DFT results

When Sn₂SSe₂Te in P3m1 ((0001) plane strained biaxially by +2%) is calculated with LDA, the DOS within ~0.2 eV of EF is 0.254 states/eV per atom.

When Ti₃ZrSi₃Ge in Pm ((001) plane strained biaxially by +2.4%) is calculated with LDA, the DOS within ~0.2 eV of EF is 0.397 states/eV per atom.

We ran LAK on VTi₄CN₄ in R3m ((0001) plane strained biaxially by +1.5%) and found that its DOS within ~0.2 eV of EF is 0.462 states/eV per atom.

We ran WC on HfWNbN3 in Imm2 and found that its DOS within ~0.2 eV of EF is 0.396 states/eV per atom.

When ZnGaCu in Pmmm (lattice parameters set to CuGaAl values) is calculated with LDA, the DOS within ~0.2 eV of EF is 0.337 states/eV per atom and the mean Fermi velocity ⟨vF⟩ is 10.21 10⁵ m/s.

When γ-VH₂ in Fm-3m is calculated with r²SCAN, the DOS within ~0.2 eV of EF is 0.458 states/eV per atom and the mean Fermi velocity ⟨vF⟩ is 3.553 10⁵ m/s.

We ran PBE+D3(BJ) on In₂Sb₂SeTe₅ in Pm (lattice parameters set to As₂Sb₂SeTe₅ values) (remark: doubtful) and found that its DOS within ~0.2 eV of EF is 0.195 states/eV per atom.

We ran LDA on HfSTe in P3m1 (uniaxially strained by -1% along [11-20]) and found that its DOS within ~0.2 eV of EF is 0.256 states/eV per atom and its mean Fermi velocity ⟨vF⟩ is 4.110 10⁵ m/s.

When rock-salt ZrN in Fm-3m is calculated with MS2, the DOS within ~0.2 eV of EF is 0.325 states/eV per atom and the mean Fermi velocity ⟨vF⟩ is 10.39 10⁵ m/s.

When TaVCSi in R3m is calculated with LDA, the DOS within ~0.2 eV of EF is 0.865 states/eV per atom and the mean Fermi velocity ⟨vF⟩ is 3.587 10⁵ m/s.

We ran PW91 on CaCu5-type Co₅La in P6/mmm and found that its DOS within ~0.2 eV of EF is 1.650 states/eV per atom, its spin polarisation in the vicinity of the Fermi level is -80.38 % and its max. atomic spin moment ms is 1.491 μ_B. Experimentally, it has an ordered moment of 1.76 μB (for Co, 293 K, time-of-flight neutron powder diffraction).

When NbTaS₂Te₂ in P-6m2 ((0001) plane strained biaxially by -3%) is calculated with PBE+D3(BJ), the DOS within ~0.2 eV of EF is 1.022 states/eV per atom, the ΔE vs. the undeformed cell is 19.45 meV/atom and the average of the two in-plane principal stresses (tension taken as positive) is -4.018 GPa.